DFT results

Q: What does PBEsol, Reuss's bound at 300 K give for La3Sb5Ti (space group #193)?
A: The Reuss-averaged bulk modulus at 300 K (PBEsol) is 64.5 GPa.

Q: What does r2SCAN give for Ca5Zr3F22 (space group P21212)?
A: The atomic volume is 12.2 Å³ per atom.
Experimentally, it has a volume of 12.21 Å³/atom (296 K, diffraction).

Q: What does r2SCAN+rVV10 give for BaP2Pd2 (space group #123)?
A: The mass density is 6.66 g/cm^3, the ΔE vs. competing phases is -10 meV atom⁻¹, the atomization energy per atom is 4.55 eV/atom and the density of states at the Fermi level is 0.20 per eV per atom.

Q: What does r2SCAN give for Mo4PdP5 (space group P63/mmc)?
A: The mass density is 7.31 g/cm^3, the atomization energy per atom is 4.98 eV/atom and the density of states at the Fermi level is 0.297 per eV per atom.

Q: What does r2SCAN give for HgNaSe (space group #12) (remark: without LO-TO splitting)?
A: The ω_max(Γ) is 230 cm-1.

Q: What does r2SCAN+rVV10 give for BiIMgSe2 (space group #12)?
A: The mass density is 6.15 g/cm^3, the ΔE vs. competing phases is -9 meV atom⁻¹ and the atomization energy per atom is 3.14 eV/atom.

Q: What does r2SCAN+rVV10 give for AsCaLi (space group #129)?
A: The atomic volume is 20.5 Å³ per atom.

Q: What does r2SCAN, Reuss's bound at 300 K give for LiPRh2 (space group #225)?
A: The Reuss bulk modulus KR at 300 K (r2SCAN) is 193.5 GPa.

Task: estimate the r2SCAN+rVV10 result for Cl4Cs2Ge (space group #42).
Answer: minimum optical phonon frequency at q = 0 40 cm-1 and highest Γ-point phonon frequency including LO–TO splitting 268 cm-1

Q: What does phonons alone in PBEsol, at 300 K give for AgMg (space group #141)?
A: The electron mean free path at 300 K is 29.4 nm.

Task: estimate the r2SCAN+rVV10 result for cinnabar-type HgSe (space group P3221).
Answer: effective hole mass mh* along the direction of largest mass 3.41 m₀, splitting between the top two valence bands at the VBM 0.16 eV, minimum interband spacing to the next-higher band over near-edge electron states 1.88 eV, minimum splitting between the top two valence bands near the VBM 0.00 eV, energy of the lowest opposite-spin conduction state above the conduction band minimum 0.00 eV and absolute VBM offset between spin channels 0.00 eV
When HgSe (zinc blende, F-43m) is measured, the hole mass is 0.78 m_e.

Task: estimate the r2SCAN result for Ag2TaVO6 (space group Pmc21).
Answer: atomic volume 11.9 Å³ per atom

Task: estimate the r2SCAN result for Cr2UO6 (space group P-31m).
Answer: formation enthalpy -2.81 eV/atom

Task: estimate the HSE06 result for ScSBr (space group P42/mmc).
Answer: calculated bandgap 2.41 eV

Task: estimate the HSE06 result for GeSSeSr (space group #26).
Answer: calculated min. direct gap 1.19 eV

Task: estimate the r2SCAN result for Sr2ZnWN4 (space group I-4).
Answer: formation enthalpy -0.87 eV/atom